DFT results

r2SCAN gives Cd11Hg12O24V (C2/m, #12) an incompressibility of 76 GPa.
r2SCAN predicts that GaNTi2 MAX phase has an incompressibility of 172 GPa. Experimentally, GaNTi2 (P63/mmc) has a bulk modulus of 189 GPa (powder, synchrotron XRD in a diamond anvil cell to 50 GPa).
r²SCAN+rVV10 predicts that Pd2Se3 (R-3m) has an incompressibility of 67 GPa.
r2SCAN predicts that theta-Al2O3 has an incompressibility of 205 GPa. Measurements on Al2O3 (phase not stated) find a bulk modulus of 253 GPa.
r2SCAN gives GeTi2 (I4/mcm, #140) an incompressibility of 139 GPa.
r2SCAN gives Fe6Ga6Sc (Immm, #71) an incompressibility of 131 GPa.
r2SCAN gives Y3ZnGa2 (P-3m1) an incompressibility of 70 GPa.
r²SCAN+rVV10 gives La4GeTe3 (Cmmm) an incompressibility of 59 GPa.
r2SCAN gives Ir2RbSb2 (I4/mmm, #139) an incompressibility of 46 GPa.
r²SCAN+rVV10 gives CuKSc2Se4 (Cmcm, #63) an incompressibility of 57 GPa.
r²SCAN+rVV10 gives C3Hf4Sb (P63/mmc, #194) an incompressibility of 193 GPa.
r²SCAN+rVV10 predicts that BiIn4Se3 (I4/mmm) has an incompressibility of 58 GPa.
r2SCAN predicts that Nb6Zn7 (R-3m) has an incompressibility of 162 GPa.
r2SCAN gives Al2BCaRu2 (P4/mmm, #123) an incompressibility of 130 GPa.
r²SCAN+rVV10 gives H3RuSc (Pm-3m, #221) an incompressibility of 158 GPa.
r2SCAN gives CsGdMgS3 (Cmcm, #63) an incompressibility of 28 GPa.
r2SCAN predicts that B2MoSc (Amm2, #38) has an incompressibility of 205 GPa.
r2SCAN predicts that Fe2Ge2NTh2 (C2/m, #12) has an incompressibility of 128 GPa.
r2SCAN predicts that Ba6IrPd2 (Pnnm, #58) has an incompressibility of 18 GPa.
r2SCAN gives CeTa2Ru3 (P4/mmm) an incompressibility of 188 GPa.
r2SCAN predicts that Co3Os (Fm-3m, #225) has an incompressibility of 232 GPa.
r2SCAN predicts that AgBiCa (P63/mmc, #194) has an incompressibility of 44 GPa.
r²SCAN+rVV10 predicts that FeAl31Bi16P16 (C2) has an incompressibility of 66 GPa.
r2SCAN predicts that Ti3C2Bi (P63/mmc) has an incompressibility of 144 GPa.